Simulation summary

| Crystal | Space group | System | Method | Result | experiment |
|---|---|---|---|---|---|
| monoclinic WNi<sub>4</sub>Be | C2/m, monoclinic | - | DFT (r2SCAN) | shear modulus 79 GPa; Young's modulus of elasticity 213 GPa | - |
| CeHgF6 | Pmn2_1, No. 31 | - | DFT (r2SCAN) | shear modulus 31 GPa; Young's modulus of elasticity 84 GPa | - |
| (PH4)(PI2Cl)I | P1 | - | r2SCAN+D4 | theoretical smallest direct gap 2.37 eV | - |
| delafossite LaCuO<sub>2</sub> | R-3m, rhombohedral | - | r2SCAN+rVV10 | net magnetic moment μ 0.00 Bohr magnetons per atom | - |
| SrN | C2/m | no spin | r2SCAN+rVV10 | E<sub>form</sub> -0.70 eV per atom | - |
| hexagonal ScBeSi | P6<sub>3</sub>/mmc, hexagonal | - | DFT (r2SCAN) | energy relative to the most stable decomposition products -32 meV per atom | - |
| triclinic Na<sub>4</sub>Fe<sub>2</sub>O<sub>5</sub> | P-1, triclinic | - | a learned potential, which relaxed it where DFT didn't | MLIP-optimized volume 14.17 Å³/atom; ΔE<sub>f</sub> (MLIP-only relaxation) -1.688 eV per atom; energy relative to competing phases after MLIP-only relaxation 74 meV per atom | - |
| tetragonal CeAlSi | I4<sub>1</sub>md, tetragonal | - | DFT (r2SCAN) | E<sub>form</sub> -0.69 eV per atom | - |
| PbCl2-type tin(II) chloride | - | - | hybrid DFT (HSE06) | theoretical bandgap energy 3.91 eV | band gap = 3.9 eV (300 K, diffuse reflectance) |
| cubic Zr<sub>6</sub>Cd<sub>2</sub>O | Fm-3m, cubic | - | DFT (r2SCAN) | E<sub>form</sub> -0.67 eV per atom | - |
| monoclinic KLiTiS<sub>3</sub> | C2/c, monoclinic | - | hybrid DFT (HSE06) | theoretical smallest direct gap 2.04 eV | - |
| EuO(OH) | R-3m | - | DFT (r2SCAN) | net magnetic moment μ 1.50 Bohr magnetons per atom | - |
| orthorhombic GeNBr | Pca2<sub>1</sub>, orthorhombic | - | hybrid DFT (HSE06) | E<sub>form</sub> -0.35 eV per atom | - |
| 3R-copper(I) ferrite | - | - | r2SCAN+rVV10 | net magnetic moment μ 0.00 Bohr magnetons per atom | saturation moment per atom = 1.25 μB (delafossite, rhombohedral, powder, in a saturating field, 8 K, pulsed-field magnetization) |
| monoclinic Ca<sub>3</sub>ScPd<sub>12</sub>Ge<sub>2</sub> | P2<sub>1</sub>/m, monoclinic | - | DFT (r2SCAN) | net magnetic moment μ 0.00 Bohr magnetons per atom | - |
| triclinic Co<sub>4</sub>F<sub>11</sub> | P1, triclinic | - | r2SCAN+U | mass per unit volume 3.92 g/cm^3 | - |
| orthorhombic PdIrF<sub>8</sub> | Imm2, orthorhombic | - | DFT (PBE) | net magnetic moment μ 0.00 Bohr magnetons per atom | - |
| tetragonal Rb<sub>3</sub>SbO<sub>4</sub> | I-42m, tetragonal | - | DFT (r2SCAN) | cell volume per atom 22.9 Å³/atom | - |
| orthorhombic Mn<sub>2</sub>FeF<sub>6</sub> | Cmmm, orthorhombic | - | r2SCAN+U | net magnetic moment μ 0.11 Bohr magnetons per atom | - |
| cubic MnCoBe<sub>4</sub> | F-43m, cubic | - | DFT (r2SCAN) | mass per unit volume 4.72 g/cm^3; E<sub>coh</sub> 4.15 eV per atom; Fermi-level density of states 0.31 per eV per atom | - |
| Cs4SrSb2 | I-42d | - | DFT (PBE) | net magnetic moment μ 0.00 Bohr magnetons per atom | - |
| cubic perovskite AgNiF<sub>3</sub> | Pm-3m, cubic | - | hybrid DFT (HSE06) | cell volume per atom 12.6 Å³/atom | - |
| rhombohedral Fe<sub>2</sub>Co<sub>2</sub>Zn | R-3m, rhombohedral | - | DFT (r2SCAN) | net magnetic moment μ 1.77 Bohr magnetons per atom | - |
| tetragonal ordered Cs<sub>0.5</sub>Rb<sub>1.5</sub>O | P-4m2, tetragonal | - | AFQMC on cohesion (against r2SCAN+rVV10) | cohesive energy correction ΔE<sub>coh</sub> from AFQMC -0.11 eV per atom | - |